Simulation summary

hexagonal W (space group P63/mmc) by GGA-PBE -> mean atomic volume 16.5 Å³ per atom [experiment: W (Im-3m): volume = 15.85 Å³/atom (298 K, diffraction)]
trigonal Cd4 S1 Se2 Te1 (space group P3m1), under biaxial strain of -1.5% in the (0001) plane by GGA-PBE -> strain energy Es 3.468 meV atom⁻¹, average in-plane stress (tensile positive) -1.152 GPa
GeC3O8 (space group C2) by r²SCAN (remark: doubtful: it includes the strain energy of another functional's geometry) -> enthalpy of formation -1.10 eV/atom
monoclinic Si6 Ta1 Ti1 V1 (space group P2), under biaxial strain of +1% in the (100) plane by r²SCAN -> mean density of states in a window of roughly ±0.2 eV centred on EF 0.288 states/eV per atom, strain energy Es 3.835 meV atom⁻¹, average in-plane stress (tensile positive) 4.480 GPa
MnNbAs2 (space group P-3m1) by PET-OMat-S (machine-learned potential) -> bulk modulus 102 GPa
Hf2TiSiO8 (space group I-4m2), +2.4% uniaxial strain along [110] by GGA-PBEsol (remark: doubtful) -> minimum first-shell coordination distance d_min of Hf 2.073 angstrom
hexagonal Cr1 S4 V1 (space group P-6m2) by DFT-LDA -> net magnetic moment μ 0.00 μB per atom
orthorhombic Ge1 Se4 Te1 (space group Cmmm) by GGA-PBE -> calculated band gap 0.00 eV
cubic RbCdCl3 (space group Pm-3m) by PET-OMAD-S (machine-learned potential) -> polycrystalline longitudinal sound velocity 3.900 km s⁻¹, transverse elastic wave velocity in the polycrystal 2.040 km s⁻¹, Debye temperature from elastic wave velocities 224.6 K
trigonal S6 Sn2 V1 (space group P-3m1), pressure: 2 GPa by HSEsol -> calculated band gap 0.00 eV
alpha-CsCl (space group Pm-3m), +1.5% biaxial strain in the (001) plane, other dimensions held by HSE -> calculated band gap 6.50 eV [experiment: unstrained CsCl (Pm-3m): band gap = 8.3 eV]
tetragonal Al1 Ca2 Nb1 O6 (space group P4/mmm) by GGA-PBEsol -> density ρ 4.277 g/cm³, avg. NN distance rNN 2.033 angstrom, lattice parameter a 3.867 angstrom, cell parameter along the c axis 7.685 angstrom, mean distance d_avg of the 12 nearest atoms from the Ca site 2.742 angstrom
hexagonal Co1 Te1 (space group P63/mmc) by r²SCAN -> mean atomic volume 17.2 Å³ per atom
BaSrZr2O6 (space group Fm-3m) by MACE-MPA-0 (machine-learned potential) -> mean atomic volume 15.1 Å³ per atom
hexagonal Al4 La1 Rh6 Y1 (space group P6/mmm) by rev-vdW-DF2 -> calculated band gap 0.00 eV
Ba2TiSnO6 (space group P4/mmm), +1% uniaxial strain along [001] by vdW-DF-cx -> calculated band gap 1.94 eV
monoclinic Mo3 N4 Nb1 (space group P2/m) by PET-OMat-S (machine-learned potential) -> lowest q = 0 optical phonon frequency ν_opt (minus sign if imaginary) -118.1 cm^-1
rhombohedral Cu1 Ni5 O8 (space group R-3m) by r²SCAN -> net magnetic moment μ 0.07 μB per atom
cubic Laves phase LuAl2 (space group Fd-3m), under biaxial strain of +1.5% in the (001) plane by GGA-PBE -> density ρ 6.360 g/cm³, avg. NN distance rNN 2.907 angstrom, minimum first-shell coordination distance d_min of Lu 3.209 angstrom, d_max from Lu to its first coordination shell 3.386 angstrom, εzz (z normal to the (001) plane) -0.615 % [experiment: unstrained LuAl2 (Fd-3m): density = 6.552 g/cm³ (X-ray density)]
Ti2NBr (space group P-6m2), -2% biaxial strain in the (0001) plane by GGA-PBEsol -> mean density of states in a window of roughly ±0.2 eV centred on EF 0.551 states/eV per atom, average Fermi velocity 2.976 10⁵ m/s, strain energy Es 12.72 meV atom⁻¹, average in-plane stress (tensile positive) -8.027 GPa
tetragonal Nb1 O4 Sc1 (space group P-4m2), fixed YNbO4 cell by DFT-LDA (remark: doubtful) -> avg. NN distance rNN 2.015 angstrom
monoclinic Pb6 S3 Se1 Te2 (space group C2/m) by DFT-LDA -> mean atomic volume 27.3 Å³ per atom
chalcopyrite CuAlS2 (space group I-42d) by GGA-PBE -> me* 0.21 mₑ [experiment: electron mass = 0.12 m_e (single crystal, exciton reflectivity analysis)]
hexagonal K2 Na2 O7 V2 (space group P63/mmc) by r²SCAN -> net magnetic moment μ 0.00 μB per atom